Computed values

Within HSE06+D3(BJ), C17H13F3O5S [P-1] (at 1 GPa) is found to have a calculated band gap of 2.33 eV. Within hybrid DFT (HSE06), PbMnWO6 [P312] (spins 90° spiral) is found to have a net magnetic moment of 0.00 μB per atom. K2SnCl4I2 [I4/mmm] was studied in WC, where its calculated band gap equals 1.26 eV. Cu2FeGeSe4 [Pmn2_1] was studied in DFT (PBEsol) (remark: not the ground state), where its density of states within about 0.4 eV of the Fermi level equals 0.430 states/eV per atom, its spin polarisation near the Fermi level equals -54.35 % and its largest spin moment on one atom equals 3.018 μB. ZrRuSi [Pnma] (-1.2% uniaxial strain along [001]) was studied in DFT (PBEsol), where its volume equals 15.8 Å³ per atom. As measured, unstrained ZrRuSi (P-62m) has a volume of 15.78 Å³/atom (diffraction). Within HISS, CaSiS3 [Pm-3m] is found to have a calculated band gap of 0.00 eV. magnesium polonide [F-43m] was studied in DFT (PBEsol), where its formation energy equals -0.55 eV per atom. Sr2Zn3Al5 [P-4m2] (+3% biaxial strain in the (110) plane) was studied in HSEsol, where its calculated band gap equals 0.00 eV. Ge2MoTe4 [C2/m] was studied in MS2 (remark: doubtful: it includes the strain energy of another functional's geometry), where its formation energy equals 0.05 eV per atom. Within PET-OMat-S (machine-learned potential), Ga4BP5 [R3m] is found to have an elastic constant C44 of 48.56 GPa, a Poisson's ratio (Hill average) of 0.238, a Vickers hardness (empirical estimate) of 8.092 GPa, a longitudinal speed of sound in a polycrystal of 6.328 km/s, a transverse speed of sound in a polycrystal of 3.710 km/s and an elastic Debye temperature of 459.2 K. Ga2Al3P5 [Cm] was studied in DFT (r2SCAN), where its calculated band gap equals 1.91 eV. CsEuTe2 [P6_3/mmc] was studied in DFT (PBEsol), where its volume equals 39.9 Å³ per atom. Sr2Se3 [P-1] was studied in hybrid DFT (HSE06), where its formation energy equals -1.70 eV per atom. BaZnCdGa2 [Imm2] was studied in r2SCAN+SOC, where its volume equals 23.5 Å³ per atom. Within HSEsol, In2PSb [P-4m2] (at 6 GPa) is found to have a calculated band gap of 0.00 eV. Within RPA@r2SCAN, HfMnRhGe [F-43m] is found to have a formation energy of -0.50 eV per atom.